First-principles data

- ordered Sn0.5Ge0.5Se (P21/m, No. 11), freestanding sheet, 2L: PBEsol CBM depth below vacuum 4.14 eV
- PbSn4SeTe4 (Fmm2, No. 42), Bi incorporated on the Te sublattice (site 2 of 4), on 1 of 12 sublattice sites: LDA (remark: doubtful) total magnetic moment per cell 0.005 Bohr magnetons, largest atomic spin magnetic moment 0.002 Bohr magnetons
- Y2ScTl9 (P-3m1, No. 164): WC (remark: doubtful: it includes the strain energy of another functional's geometry) enthalpy of formation -0.28 eV per atom
- BN, Ge substituting for B in a sheet, 1 in 16: LDA (remark: doubtful) VBM depth below vacuum 5.43 eV
- MgCdCo4O8 (F-43m, No. 216): PBE enthalpy of formation -1.28 eV per atom
- MoSTe, sheet: PBEsol a 3.314 Å, thickness excluding van der Waals radii 3.369 Å
- β-gallium sesquioxide(100) (C2/m, No. 12), 18.2 Å thin film: PBE CBM depth below vacuum 5.00 eV [lab value: electron affinity = 4 eV (single crystal, (100) face, photoemission spectroscopy)]
- FeS (P4/nmm), sheet, 1 layer: PBE+D3(BJ) average nearest-neighbor distance 2.161 Å, thickness excluding van der Waals radii 2.446 Å, a 3.563 Å
- ordered W0.4Mo0.6 (C2/m, No. 12): PBE density of electronic states g(E) within roughly 0.2 eV on either side of the Fermi level 0.521 states/eV per atom
- elemental chromium(001) (Im-3m, No. 229), 10.0 Å thin film: PBE (remark: doubtful) vacuum work function 4.05 eV [lab value: Cr (Im-3m): work function = 4.45 eV (mean of literature values, surface cleanliness less certain)]
- ordered Sn0.5Ge0.5O2 (Cmmm, No. 65): PBE calculated Eg 0.81 eV
- Sc3GaAl2N6 (P1, No. 1), Hg incorporated on the Al sublattice (site 1 of 2), on 1 of 4 sublattice sites: MACE-MPA-0+D3(BJ) (machine-learned potential) substitution energy E_sub 5.70 eV
- CrAsS4, freestanding sheet: PBE (remark: not the ground state) magnetic moment 0.50 μ_B/atom
- monoclinic indium(II) selenide, freestanding sheet, 3L: LDA CBM depth below vacuum 4.49 eV [lab value: InSe (layered, R3m): electron affinity = 4.45 eV (few layers)]
- ordered InSe0.5S0.5 (Cm, No. 8): HSE06@PBE calculated widest gap in the density of states around EF 1.079 eV, calculated electronic gap between occupied and empty levels 1.079 eV
- MnP-type platinum monogermanide(001) (Pnma, No. 62), 12.1 Å thin film: AM05 density of electronic states g(E) within roughly 0.2 eV on either side of the Fermi level 0.345 states/eV per atom
- ScCuOTe (Pmm2), neutral Sc vacancy, 32-atom cell: PBE mean outward displacement of first-shell atoms from the defect site 0.215 Å, max. displacement of host atoms 1.151 Å
- CoAl6, (001) slab, approx. thickness 13 Å, Cu instead of the outermost Al: PBE vacuum work function 4.47 eV
- ordered W0.5Mo0.5Se2 (P-6m2, No. 187), Sb incorporated on the Se sublattice (next to 3 Mo), on 1 of 16 sublattice sites: PBE+D3(BJ) a 3.286 Å, unit cell dimension c 12.79 Å, average distance from the dopant site to its 3 nearest neighbors 2.751 Å, change in average atomic volume 0.605 %
- ordered SnS1.5Te0.5 (P3m1, No. 156), neutral Sn-on-S antisite defect (site 2 of 3), 24-site supercell: rev-vdW-DF2 density of electronic states g(E) within roughly 0.4 eV on either side of the Fermi level 0.405 states/eV per atom
- ordered RuP0.5Sb0.5 (Pmn21, No. 31), neutral P self-interstitial, 32-atom cell, chemical potentials of the pure elements: r2SCAN+D3(BJ) (remark: doubtful: it includes the strain energy of another functional's geometry) defect formation enthalpy ΔHf 1.00 eV
- half-Heusler ZrCoSb (F-43m, No. 216), neutral Sb-on-Co antisite defect, 24-site supercell: PBE (remark: doubtful: the moment doesn't fit the electron count, so bands are partly filled on this k-mesh) calculated widest gap in the density of states around EF 0.347 eV, calculated electronic gap between occupied and empty levels 0.000 eV
- InGaAl2Sb4 (P1, No. 1), Sn incorporated on the Al sublattice (site 2 of 2), on 1 of 8 sublattice sites: r2SCAN (remark: doubtful: it includes the strain energy of another functional's geometry) substitution energy E_sub 1.07 eV
- K4ZnP2 (R-3m, No. 166): PBE atomic volume 34.7 A^3/atom [lab value: volume = 34.53 Å³/atom (diffraction)]
- ThAl2(11-20) (P6/mmm, No. 191), 11.0 Å thin film: PBEsol vacuum work function 4.10 eV
- Ag2CuSn(010) (P21/m, No. 11), 6.9 Å thin film: PBEsol average nearest-neighbor distance 2.726 Å, vertical distance between the film's topmost and bottommost nuclei 4.964 Å, minimum interatomic distance 2.636 Å
- β-Y2Si2O7 (C2/m), (110) surface, 5.4 Å film: MACE-MPA-0+D3(BJ) (machine-learned potential) E_surf 1.34 J m-2
- GaAlPSb(11-20) (P3m1, No. 156), 4.1 Å thin film: HSE06 VBM depth below vacuum 5.89 eV
- hafnium(IV) telluride(001) (Fd-3m, No. 227), 8.4 Å thin film: CHGNet 0.3.0 (machine-learned potential) E_surf 0.12 J m-2
- SrCaZn4P4(010) (C2/m, No. 12), 4.0 Å thin film: PBEsol calculated Eg 1.61 eV
- In2GaSbAs2 (P3m1, No. 156), Sn incorporated on the As sublattice (next to 3 Ga and 1 In), on 1 of 8 sublattice sites: LDA substitution energy E_sub 0.52 eV
- SnBi(100) (I-4m2, No. 119), 12.4 Å thin film: r2SCAN (remark: doubtful: it includes the strain energy of another functional's geometry) E_surf 0.25 J m-2